Simulation summary

formula & space group & theory & average volume per atom [Å³/atom] & observed \\
\hline
LiScGeO₄ & #62 & DFT-r2SCAN & 11.3 & - \\
Li2CaGeO4 & I-42m & r2SCAN+rVV10 & 10.7 & volume 10.89 Å³/atom (diffraction) \\
Sr₂HfO₄ & #138 & DFT-r2SCAN & 15.2 & - \\
312 MAX phase Ti₃SnC₂ & - & DFT-r2SCAN & 13.3 & - \\
Y2Cu2Se & R-3m & r2SCAN+D4 & 20.9 & - \\
wurtzite GaN & P63mc & r2SCAN+rVV10 & 11.3 & volume 11.52 Å³/atom (diffraction) \\
MgMnSe₂ & #115 & DFT-r2SCAN & 25.7 & - \\
BaNb₂O₆ & #51 & r2SCANh & 14.0 & BaNb2O6 (P21/c): volume 13.86 Å³/atom (diffraction) \\
CdMn2O4 & Fddd & r2SCAN+U & 12.0 & - \\
Hf₂ZnAl₃ & #166 & DFT-r2SCAN & 16.8 & - \\
MgCd₄S₅ & #82 & r2SCAN+rVV10 & 24.5 & - \\
Ti₂Mo₂C₃ & #12 & DFT-r2SCAN & 11.4 & - \\